Calculated properties

Calculations on AlNbC2 (R-3m) with DFT-PBE yield a volume of 10.6 Å³ per atom. Experimentally, unstrained AlH3 (Pnnm) has a volume of 9.52 Å³/atom (293 K, diffraction). With DFT-PBEsol, we obtain for AlH3 (R-3c) (-1% (10-10) biaxial strain) a volume of 7.7 Å³ per atom. As measured, unstrained Na2S (Fm-3m) has a volume of 23.39 Å³/atom (diffraction). With vdW-DF, we obtain for antifluorite Na2S (+2% (001) biaxial strain) a volume of 25.2 Å³ per atom. Calculations on NbSiC2 (P3m1) with PET-OMat-S (machine-learned potential) yield a volume of 12.5 Å³ per atom. With DFT-r2SCAN, we obtain for NbWSi4 (Cmmm) a volume of 14.0 Å³ per atom. In experiments on BaTe (Fm-3m), the volume is 42.62 Å³/atom (diffraction). Calculations on rocksalt BaTe (Fm-3m) with PBE+D4 yield a volume of 42.5 Å³ per atom. Calculations on ordered Hg0.5Cd0.5Se (R3m) with DFT-PBE yield a volume of 30.2 Å³ per atom. Calculations on HfNiGe (F-43m) with DFT-PBE yield a volume of 16.9 Å³ per atom. Measurements on MoB2 (P6/mmm) at ambient pressure find a volume of 8.36 Å³/atom (diffraction). Calculations on alpha-MoB2 (P6/mmm) (at 15 GPa) with DFT-PBEsol yield a volume of 8.3 Å³ per atom. Experiment gives FeS2 (Pnnm) a volume of 13.61 Å³/atom (diffraction). With DFT-PBE, we obtain for orthorhombic FeS2 a volume of 13.6 Å³ per atom. With DFT-r2SCAN, we obtain for NbZrN2 (P4/nmm) a volume of 11.4 Å³ per atom. Calculations on CaAl2C2 (P-3m1) with PET-OMat-S (machine-learned potential) yield a volume of 13.1 Å³ per atom. Calculations on AgIn (P-6m2) with PET-MAD-S 1.6 (machine-learned potential) yield a volume of 20.6 Å³ per atom. As measured, unstrained NiS (P63/mmc) has a volume of 13.71 Å³/atom (300 K, diffraction). With MACE-MPA-0 (machine-learned potential), we obtain for alpha-NiS (P63/mmc) (-0.8% uniaxial strain along [1-100]) a volume of 13.4 Å³ per atom. In the lab, unstrained CdTe (F-43m) shows a volume of 34.01 Å³/atom (diffraction). With Stillinger-Weber (force field), we obtain for CdTe (-1.5% uniaxial strain parallel to [001]) a volume of 34.2 Å³ per atom. Experiment gives Rh (Fm-3m) a volume of 13.75 Å³/atom (diffraction). With DFT-PBEsol, we obtain for Rh (Fm-3m) a volume of 13.5 Å³ per atom.